According to GGA-PBEsol, Si2GeO6 (C2) has a static k value of 5.2.
At the GGA-PBEsol level, ScSi2NbO8 (I-4m2, #119) shows a static k value of 14.8.
According to GGA-PBEsol, HfSn2GeO8 (P2/m, #10) has a static k value of 15.4.
According to GGA-PBE, zincblende aluminum arsenide has a static k value of 11.6. As measured, it has a static permittivity of 10.06 (zincblende).
According to GGA-PBEsol, Cu3TaSeS3 (R3m) has a static k value of 7.0.
According to GGA-PBEsol, Cu3In2AlO6 (C2/m) (remark: doubtful) has a static k value of 9.2.
According to GGA-PBEsol, HfGe2SiO8 (Cmmm, #65) has a static k value of 28.0.
At the GGA-PBEsol level, GeSiO4 (F222, #22) shows a static k value of 10.6.
At the GGA-PBEsol level, magnesium metagermanate (C2/m, #12) shows a static k value of 13.7. In the lab, MgGeO3 (Pbca) shows a static permittivity of 6.8 (polycrystal, microwave dielectric measurement).
According to GGA-PBE, K2Li2HfTiN4 (I-42m) has a static k value of 12.1.
According to GGA-PBEsol, GaBAsN (Cm) has a static k value of 14.1.
According to GGA-PBEsol, SnSiO4 (I41md, #109) has a static k value of 47.0.